DFT results

Calculations on Fe2VN3 (space group P3m1) with PBEsol yield a N(E) within ~0.4 eV of EF of 0.709 states/eV per atom, a spin polarization P close to the Fermi level of 11.19 % and a highest spin moment of any atom of 0.327 Bohr magnetons.
With PBE+D3(BJ), we obtain for Li3AlGa2S6 (space group C2) a heat of formation of -1.0 eV atom⁻¹.
With r2SCAN, we obtain for AuInO2 (space group R-3m) a calculated band gap of 0.3 eV.
Calculations on a (010) slab of Ga2AlAsSb2 (space group Imm2) (film 8.5 angstroms in thickness) with PBEsol yield a calculated smallest direct gap of 0.797 eV.
Calculations on an atomically thin sheet of In3Se2S (space group Cm) (2-layer) with HSE06@PBE yield a calculated band gap of 1.8 eV.
In experiments on Ru (P63/mmc), the volume is 13.55 Å³/atom (diffraction). Calculations on Ru (space group Fm-3m) with SCAN yield a volume per atom of 13 A^3/atom.
Calculations on an In(i)[0] center in ordered In0.5Al0.5Sb (space group P3m1) (supercell size: 36 atoms) with PBEsol (remark: doubtful) yield a net μ_spin per cell of 0.109 Bohr magnetons and a highest spin moment of any atom of 0.004 Bohr magnetons.
With PBEsol, we obtain for Janus PtSSe (space group P3m1) a mean Fermi speed of 4.145 10⁵ m/s.
Calculations on a (001) slab of Au2AgSn (space group Cmcm) (film 7.4 angstroms in thickness) with r2SCAN (remark: doubtful) yield a N(E) within ~0.2 eV of EF of 0.391 states/eV per atom.
Calculations on a neutral Ge interstitial in In2GeSiO7 (space group Cm) (33-atom cell) with PBEsol yield a largest host-atom relaxation distance of 0.773 angstrom.
With PBE, we obtain for Ga substituting for Si (site 4 of 4) in SiO2 (space group P1) (1 in 8) a net μ_spin per cell of 1 Bohr magnetons and a highest spin moment of any atom of 0.183 Bohr magnetons.
Calculations on a Zr(Ti) center in HfTiGe2Si2 (space group F222) (site fraction 1/6) with MACE-MPA-0 (machine-learned potential) yield a substitutional energy of -0.3 eV.
With PBE, we obtain for the (001) surface of Ta3Ge2Si4 (space group C2) (13.3 Å film) a N(E) within ~0.2 eV of EF of 0.647 states/eV per atom.
With r2SCAN, we obtain for a V(Mo)[0] center in a sheet of MoS2 (supercell size: 36 atoms, chemical potential limit: S-rich) an E_f of 4.6 eV.
With PBE+D3, we obtain for a (100) slab of Al3P2As (space group Imm2) (film 5.8 angstroms in thickness) an E_vac − E_CBM of 5.1 eV.
Calculations on the (010) surface of β-AuSe (space group C2/m) (7.5 Å film) with PBE (remark: doubtful: it includes the strain energy of another functional's geometry) yield an E_surf of 0.9 J/m^2.